| formula | symmetry | case | functional | remark | result | expt. |
|---|---|---|---|---|---|---|
| Ti3AlN4 | Pm-3m | - | GGA-PBEsol | - | density of states within about 0.2 eV of the Fermi level 0.364 states/eV per atom; shear modulus (Hill average) 186.5 GPa; Young's modulus (Hill average) 459.8 GPa; elastic constant C11 547.4 GPa; elastic constant C12 155.8 GPa; elastic constant C44 180.6 GPa | - |
| TaNbC2 | Pmm2 | in the TaNbN2 lattice | GGA-PBEsol | - | density of states within about 0.2 eV of the Fermi level 0.711 states/eV per atom; mean Fermi velocity 4.022 10⁵ m/s | - |
| FeCoPtNi | Pmmm | - | LDA | - | density of states within about 0.2 eV of the Fermi level 0.790 states/eV per atom; mean Fermi velocity 3.505 10⁵ m/s; spin polarisation near the Fermi level -33.64 %; largest spin moment on one atom 2.791 μB | - |
| MoWRh3Co3 | P-4m2 | - | GGA-PBE | - | density of states within about 0.2 eV of the Fermi level 0.816 states/eV per atom; spin polarisation near the Fermi level -0.84 %; largest spin moment on one atom 0.659 μB | - |
| MgCNi3 | Pm-3m | - | GGA-PBE | - | density of states within about 0.2 eV of the Fermi level 0.882 states/eV per atom; shear modulus (Hill average) 58.03 GPa; Young's modulus (Hill average) 156.7 GPa; elastic constant C11 316.4 GPa; elastic constant C12 103.3 GPa; elastic constant C44 37.69 GPa | - |
| hexagonal close-packed Ni | - | +1.6% [1-100] uniaxial strain | LDA | - | density of states within about 0.2 eV of the Fermi level 2.009 states/eV per atom; spin polarisation near the Fermi level -83.29 %; largest spin moment on one atom 0.678 μB; energy relative to the unstrained cell 2.486 meV/atom; uniaxial stress, positive in tension 4.529 GPa | unstrained Ni (Fm-3m): ordered moment = 0.62 μB (for Ni, neutron scattering) |
| Rh2CdSn | Fm-3m | - | GGA-PBEsol | - | density of states within about 0.2 eV of the Fermi level 0.611 states/eV per atom; mean Fermi velocity 3.794 10⁵ m/s | - |
| AuGa3 | Fm-3m | - | PBE+D3(BJ) | - | density of states within about 0.2 eV of the Fermi level 0.324 states/eV per atom; mean Fermi velocity 11.06 10⁵ m/s | - |
| CrB-type HfPt | - | - | rSCAN | - | density of states within about 0.2 eV of the Fermi level 0.435 states/eV per atom; mean Fermi velocity 4.437 10⁵ m/s | - |
| LaPdGa6 | P4/mmm | - | GGA-PBE | - | density of states within about 0.2 eV of the Fermi level 0.320 states/eV per atom | - |
| VMoN2 | P63/mmc | in the CrMoN2 lattice | AM05 | - | density of states within about 0.2 eV of the Fermi level 0.281 states/eV per atom | - |
| HfNb2TaSi4 | Pmm2 | - | GGA-PBEsol | - | density of states within about 0.2 eV of the Fermi level 0.457 states/eV per atom | - |
| Ti3ZrN2 | Amm2 | at 15 GPa | LDA | - | density of states within about 0.2 eV of the Fermi level 0.485 states/eV per atom | - |
| TiMoCoAu | P4mm | - | GGA-PBEsol | - | density of states within about 0.2 eV of the Fermi level 1.021 states/eV per atom; mean Fermi velocity 2.621 10⁵ m/s | - |
| Ru2PtNiSi4 | Pm | - | GGA-PBE | - | density of states within about 0.2 eV of the Fermi level 0.269 states/eV per atom | - |
| full-Heusler LiIrGa2 | - | under biaxial strain of +3% in the (001) plane | GGA-PBEsol | - | density of states within about 0.2 eV of the Fermi level 0.395 states/eV per atom; mean Fermi velocity 7.876 10⁵ m/s; mean in-plane stress, positive in tension 2.966 GPa | - |
| NaPb3 | P4/mmm | under biaxial strain of -0.75% in the (110) plane | r²SCAN | doubtful | density of states within about 0.2 eV of the Fermi level 0.486 states/eV per atom; mean Fermi velocity 5.878 10⁵ m/s; energy relative to the unstrained cell 0.686 meV/atom | - |
| MoSnS4 | P-4m2 | - | GGA-PBE | - | density of states within about 0.2 eV of the Fermi level 0.809 states/eV per atom | - |
| NbCo2Al | P4/mmm | on the lattice of MoCo2Al | r²SCAN | - | density of states within about 0.2 eV of the Fermi level 0.601 states/eV per atom; mean Fermi velocity 4.647 10⁵ m/s | - |
| VSnSe4 | P3m1 | - | PBE+D3(BJ) | - | density of states within about 0.2 eV of the Fermi level 0.427 states/eV per atom; spin polarisation near the Fermi level 70.16 %; largest spin moment on one atom 1.313 μB | - |
| cubic Laves phase HfNi2 | - | - | GGA-PBEsol | - | density of states within about 0.2 eV of the Fermi level 0.647 states/eV per atom | - |
| Ta2Nb3N5 | C2/m | - | LDA | - | density of states within about 0.2 eV of the Fermi level 0.399 states/eV per atom | - |
| WP | P-6m2 | - | r²SCAN | - | density of states within about 0.2 eV of the Fermi level 0.364 states/eV per atom; mean Fermi velocity 7.027 10⁵ m/s | - |
| ZrMoN2 | P4/mmm | - | RPBE | - | density of states within about 0.2 eV of the Fermi level 0.666 states/eV per atom; mean Fermi velocity 4.779 10⁵ m/s | - |